Calculated properties

With HSE06@PBE, we obtain for Cd$_3$TeS$_2$ in Cmc2$_1$, No. 36 (+3.6% uniaxial strain along [100]) a calculated smallest direct gap of 1.671 eV.
Calculations on NaLiCu2Se2 in Immm with PBEsol+D3(BJ) yield a calculated smallest direct gap of 0.806 eV.
Calculations on YF3 in Fm-3m with mBJ yield a calculated smallest direct gap of 6.986 eV.
Calculations on GaZrTaO$_6$ in P4$_2$nm, No. 102 (at 7.5 GPa) with mBJ yield a calculated smallest direct gap of 4.094 eV.
Calculations on NaTlO in Pnma, No. 62 (at 8 GPa) with revPBE+D3(BJ) yield a calculated smallest direct gap of 1.314 eV.
Calculations on an isolated sheet of InS (+3% uniaxial strain along a shortest lattice vector) with HSE06@PBE yield a calculated smallest direct gap of 2.637 eV.
With HSE06, we obtain for Sc$_2$GaAlO$_6$ in P-6m2, No. 187 (-2.4% biaxial strain in the (0001) plane) a calculated smallest direct gap of 5.213 eV.
Calculations on an isolated sheet of BiSbS$_3$ with PBEsol yield a calculated smallest direct gap of 1.155 eV.
Calculations on LuTaO$_4$ in P-4m2, No. 115 (at 4 GPa) with PBE0@PBE yield a calculated smallest direct gap of 5.884 eV.
With GW (G0W0 from PBE), we obtain for LiBeP in P4/nmm, No. 129 (on the lattice of LiBeAs) a calculated smallest direct gap of 2.406 eV.
Calculations on ordered Hf$_{0.75}$Zr$_{0.25}$O$_2$ in Amm2, No. 38 (+1% uniaxial strain along [001]) with HSE06@PBE yield a calculated smallest direct gap of 6.535 eV.
Calculations on zinc-blende PbTe in F-43m with LDA yield a calculated smallest direct gap of 1.014 eV. As measured, PbTe (rocksalt, Fm-3m) has a smallest direct gap of 0.32 eV (300 K).
With PBE0@PBE, we obtain for In$_3$GaSe$_3$S in P3m1, No. 156 (+1% biaxial strain in the (0001) plane, other dimensions held) a calculated smallest direct gap of 1.539 eV.
With HSEsol, we obtain for MoO$_3$ in Pm-3m, No. 221 (remark: doubtful: the step to a band edge, which was taken from another method's bands, may not hold here) a calculated smallest direct gap of 1.839 eV. As measured, MoO3 (orthorhombic alpha-MoO3, Pnma) has a smallest direct gap of 3.2 eV (nanostructure, diffuse reflectance spectroscopy).
With r²SCAN, we obtain for wolframite-type ScTaO$_4$ in P2/c, No. 13 (+3% uniaxial strain along [001]) a calculated smallest direct gap of 4.451 eV.
With r²SCAN, we obtain for In3AlP4 in P-43m a calculated smallest direct gap of 1.687 eV. Experiment gives In3AlP4 (alloy, P63mc) a band gap of 2.05 eV (nanostructure, 300 K, cathodoluminescence).
Calculations on GaAl2P3 in P3m1 with HSE06@PBE yield a calculated smallest direct gap of 2.469 eV.
Calculations on GeSi$_5$ in I-4m2, No. 119 (-0.5% biaxial strain in the (110) plane) with GW (G0W0 from PBE) yield a calculated smallest direct gap of 1.049 eV.
With LDA, we obtain for Sc$_4$AlGaN$_6$ in P4/nmm, No. 129 (+0.75% biaxial strain in the (100) plane) a calculated smallest direct gap of 0.161 eV.
Calculations on CdHg2SeTe2 in P3m1 with B3LYP yield a calculated smallest direct gap of 0.514 eV.
With r²SCAN, we obtain for Sc$_2$InGaO$_6$ in Cm, No. 8 a calculated smallest direct gap of 4.202 eV.
Calculations on HfGeTi$_2$O$_8$ in Pmm2, No. 25 (+1.5% shear strain between [010] and [001]) with r²SCAN0 yield a calculated smallest direct gap of 4.986 eV.
Calculations on cubic BaTiO$_3$ in Pm-3m, No. 221 (+2.25% shear strain between [110] and [001]) with PBE0 yield a calculated smallest direct gap of 3.897 eV. In experiments on unstrained BaTiO3 (Pm-3m), the band gap is 3.41 eV (thermal gap from high-temperature equilibrium conductivity (above 600 C), conductivity minimum vs PO2).
With PBEsol, we obtain for Si$_2$N$_2$O in Cmc2$_1$, No. 36 a calculated smallest direct gap of 4.939 eV.